When Ni2In3 (P-3m1) is measured, a = 4.387, c = 5.295 Å (δ', D5_13). r2SCAN meta-GGA predicts that trigonal Ni2In3 (space group P-3m1) has a unit-cell edge length a of 4.384 Å and a c lattice constant of 5.289 Å.
r2SCAN+rVV10 gives Pca2_1 ZrO2:(Al,Y) with 6.25% Al and 6.25% Y on the cation sublattice and 3.12% charge-compensating V_O on the O sublattice (fully relaxed, single Zr28Al2Y2O62 SQS) (remark: not checked against measurements; a more distorted form of the stress-free polar phase is lower) a cell parameter a of 5.276 Å, a lattice parameter b of 5.072 Å and a c-axis lattice constant of 5.087 Å.
r2SCAN+rVV10 predicts that rock salt Al0.67Sc0.33N with Lu on 2.08% of the cation sites (stress-free, one quasi-random Al31Sc16LuN48 cell) (remark: not checked against measurements) has a cell parameter a of 4.231 Å.
As measured, Ru (P63/mmc) has a = 2.71, c = 4.28 Å (hexagonal). GGA-PBEsol predicts that hcp Ru (space group P63/mmc) has a unit-cell edge length a of 2.691 Å and a c lattice constant of 4.248 Å.
r2SCAN+rVV10 predicts that Ca-Hf co-doped wurtzite Al0.67Sc0.33N with 2.08% Ca and 2.08% Hf on the cation sites (fully relaxed, single Al30Sc16HfCaN48 SQS) (remark: not checked against measurements) has a cell parameter a of 3.289 Å and a c-axis lattice constant of 5.000 Å.
r2SCAN+rVV10 predicts that polar orthorhombic (Pca21) ZrO2 with Sc on 6.25% of the cation sites and Ta on 6.25% of the cation sites (stress-free, one quasi-random Zr28Sc2Ta2O64 cell) (remark: not checked against measurements) has a cell parameter a of 5.258 Å, a lattice parameter b of 5.044 Å and a c-axis lattice constant of 5.070 Å.
GGA-PBEsol predicts that anatase-type TiO2 containing 2 interstitial H and 1 Ti-site Zn for every 8 formula units (space group P1, fully optimized lattice, most stable atomic arrangement found, axes referred to ideal anatase with a ≤ b) (remark: not checked against measurements) has a lattice parameter along the a axis of 3.755 Å, a b of 3.756 Å, a c lattice parameter of 9.721 Å, a cell volume per formula unit of 34.28 Å3 and a largest deviation of α, β or γ from 90° of 0.4 deg.
r2SCAN+rVV10 gives wurtzite-type ZnO with Mg substituting 25% of the cations in c-axis-oriented columns (variable-cell relaxation to zero stress, Zn36Mg12O48 supercell) (remark: not checked against measurements) a cell parameter a of 3.235 Å and a c-axis lattice constant of 5.169 Å.
GGA-PBEsol predicts that rutile TiO2 with 1 Zn for Ti and 1 O vacancy in 12 formula units (lowest arrangement found, stress-free, space group Pm, the ideal rutile cell's axes a ≤ b) (remark: not checked against measurements) has a lattice parameter along the a axis of 4.609 Å, a b of 4.609 Å, a c lattice parameter of 2.954 Å, a cell volume per formula unit of 31.37 Å3 and a largest deviation of α, β or γ from 90° of 1.2 deg.
r2SCAN meta-GGA gives zinc blende Al0.83Sc0.17N doped with 8.33% Ga on the cation sites (fully relaxed, single Al36Sc8Ga4N48 SQS) a cell parameter a of 4.464 Å.
HSE06 hybrid DFT gives Be-Ge co-doped wurtzite AlN with 12.5% Be and 12.5% Ge on the cation sites (fully relaxed, single Al36Be6Ge6N48 SQS) (remark: not checked against measurements) a cell parameter a of 3.077 Å and a c-axis lattice constant of 4.937 Å.
In experiments on Li2AgIn (F-43m), a = 6.572 Å (diffraction). RPBE gives cubic Li2AgIn (space group F-43m) a unit-cell edge length a of 6.699 Å.
GGA-PBEsol gives rock salt GaN with Zn on 4.17% of the cation sites and Zr on 4.17% of the cation sites (stress-free, one quasi-random Ga44Zn2Zr2N48 cell) (remark: not checked against measurements) a cell parameter a of 4.246 Å.
GGA-PBEsol gives half-Heusler ZrNiBi a unit-cell edge length a of 6.195 Å.
DFT-LDA gives Ba-doped polar orthorhombic ZrO2 (Pca2₁) with Ba on 3.12% of cation sites and charge-compensating vacancies on 1.56% of O sites ((001) film, -2% biaxial strain, one Zr31BaO63 SQS) (remark: not checked against measurements) a cell parameter a of 5.127 Å, a lattice parameter b of 4.917 Å and a c-axis lattice constant of 5.129 Å.
GGA-PBEsol gives an anatase TiO2/SnO2 (001) superlattice (2 and 2 cation planes in turn, stress-free, space group Pmma, the ideal anatase cell's axes a ≤ b) (remark: not checked against measurements) a lattice parameter along the a axis of 3.828 Å, a b of 3.907 Å, a c lattice parameter of 10.090 Å and a cell volume per formula unit of 37.73 Å3.
GGA-PBEsol gives perovskite SrTiO3 ((111) film clamped to the lattice of BaSnO3, space group Cc, pseudocubic axes a ≤ b ≤ c) (remark: not checked against measurements) a lattice parameter along the a axis of 4.004 Å, a b of 4.030 Å, a c lattice parameter of 4.030 Å, a cell volume per formula unit of 64.76 Å3, an average cation–anion–cation bond angle between linked octahedra of 165.5 deg and a largest deviation of α, β or γ from 90° of 3.0 deg.
r2SCAN meta-GGA predicts that polar orthorhombic (Pca21) HfO2 with Si on 3.12% of the cation sites and uncompensated vacancies on 1.56% of the O sites (stress-free, one quasi-random Hf31SiO63 cell) (remark: not checked against measurements) has a cell parameter a of 5.250 Å, a lattice parameter b of 5.012 Å and a c-axis lattice constant of 5.031 Å.
Experimentally, LuRu3B2 (P6/mmm) has a = 5.448, c = 3.014 Å (powder X-ray diffraction). GGA-PBEsol predicts that hexagonal LuRu3B2 (space group P6/mmm) (remark: the lattice has imaginary phonons at 295 K in one or more functionals) has a unit-cell edge length a of 5.4194 Å and a c lattice constant of 2.987 Å.
GGA-PBEsol predicts that wz-AlN alloyed with P at an anion fraction of 2.08% (variable-cell relaxation to zero stress, Al48PN47 supercell) (remark: not checked against measurements) has a cell parameter a of 3.128 Å and a c-axis lattice constant of 5.009 Å.
Experiment gives WSi2 (tetragonal, I4/mmm) at ambient pressure a = 3.21, c = 7.829 Å. RPBE gives tetragonal WSi2 (space group I4/mmm) (structure type C11b, fixed hydrostatic tensile load σ1 = σ2 = σ3 = 2 GPa) a unit-cell edge length a of 3.252 Å and a c lattice constant of 7.912 Å.
DFT-LDA gives Mg-Ti co-doped wurtzite AlN with 8.33% Mg and 8.33% Ti on the cation sites ((0001) film, -2% biaxial strain, one Al40Mg4Ti4N48 SQS) (remark: not checked against measurements) a cell parameter a of 3.068 Å and a c-axis lattice constant of 5.017 Å.
r2SCAN meta-GGA gives B-substituted wurtzite AlN (8.33% of all cation sites) with substitution limited to every second c-plane cation layer (variable-cell relaxation to zero stress, Al44B4N48 supercell) (remark: not checked against measurements) a cell parameter a of 3.066 Å and a c-axis lattice constant of 4.910 Å.
GGA-PBEsol gives perovskite SrTiO3 with 4 La for Sr and 4 Sc for Ti in 8 formula units (one quasi-random cell, stress-free, space group P1, pseudocubic axes a ≤ b ≤ c) (remark: not checked against measurements) a lattice parameter along the a axis of 3.958 Å, a b of 3.962 Å, a c lattice parameter of 3.974 Å, a cell volume per formula unit of 62.31 Å3, an average cation–anion–cation bond angle between linked octahedra of 156.7 deg and a largest deviation of α, β or γ from 90° of 0.2 deg.